CaO [Pm-3m] / MACE-MPA-0+D3(BJ) (machine-learned potential) / volume 12.3 Å³/atom; vs observed: CaO (Fm-3m): volume 13.91 Å³/atom (diffraction)
Pb6SSe5 [C2/m], -1% biaxial strain in the (100) plane / HSE06 hybrid DFT / volume 28.6 Å³/atom
ordered Cd$_{0.75}$Hg$_{0.25}$S [P$\bar{4}$3m, No. 215] / r2SCAN+D3(BJ) / volume 25.2 Å³/atom
Ca$_3$CdF$_8$ [Pm$\bar{3}$m, No. 221] / BEEF-vdW / volume 14.3 Å³/atom